Simulation summary

r2SCAN+rVV10 run on triclinic AgScCr2O8·2H2O (#2) finished: volume = 10.9 A^3/atom; vs measured: volume 11.36 Å³/atom (diffraction)
r2SCAN+rVV10 run on tetragonal LuAsO4 (lutetium arsenate) (#88) finished: calculated band gap E_g = 4.61 eV
Boltzmann transport with scattering in proportion to the density of states (r2SCAN's bands fitted to HSE06's, with spin-orbit coupling) run on monoclinic Br2 Pb3 Te2 (#12) finished: S (n-type, 10²⁰ cm⁻³, 600 K, τ ∝ 1/DOS) = -35 μV/K, S (p = 10²⁰ cm⁻³, T = 600 K, τ⁻¹ ∝ DOS) = 68 μV/K
DFT (r2SCAN) run on praseodymium indate perovskite finished: mass density = 7.27 g/cm³, E_hull (compound itself excluded from the hull) = -32 meV/atom
DFT (r2SCAN) run on rhombohedral Ba4 Li1 O12 Ta3 (#160) finished: maximum phonon frequency ω_max at the Gamma point (no NAC) = 819 cm-1, frequency of the most intense Raman mode in the 120–400 cm⁻¹ range = 269 cm-1, absolute Raman efficiency of the dominant line in the 120–400 cm⁻¹ window = 89.6 10⁻⁹ per cm and steradian, total Raman scattering efficiency in the 120–400 cm⁻¹ range (excluding LO modes) = 395.2 10⁻⁹ per cm and steradian, fraction of the full spectrum's integrated Raman intensity due to the strongest line from 120 to 400 cm⁻¹ = 7 %
DFT (PBEsol) run on rhombohedral Al7 La3 Pd2 (#166) finished: net magnetization = 0.00 μ_B/atom
linear response in PBEsol run on cubic La3 Sn1 (#221) finished: λ = 1.23
hybrid DFT (HSE06) run on BiMnSe2I (C2/m) finished: calculated direct band gap = 2.18 eV
GW (G0W0 from r2SCAN) run on rhombohedral Ba1 H3 Na1 (#167) finished: calculated band gap E_g = 4.94 eV
DFT (r2SCAN) run on orthorhombic Cs1 F3 H2 (#44) finished: volume = 19.9 A^3/atom
hybrid DFT (HSE06) run on orthorhombic Cs2 P2 Pt1 (#63) finished: calculated direct band gap = 1.90 eV
DFT (r2SCAN) run on tetragonal Bi1 Ca1 Cl1 O2 (#107) finished: net magnetization = 0.00 μ_B/atom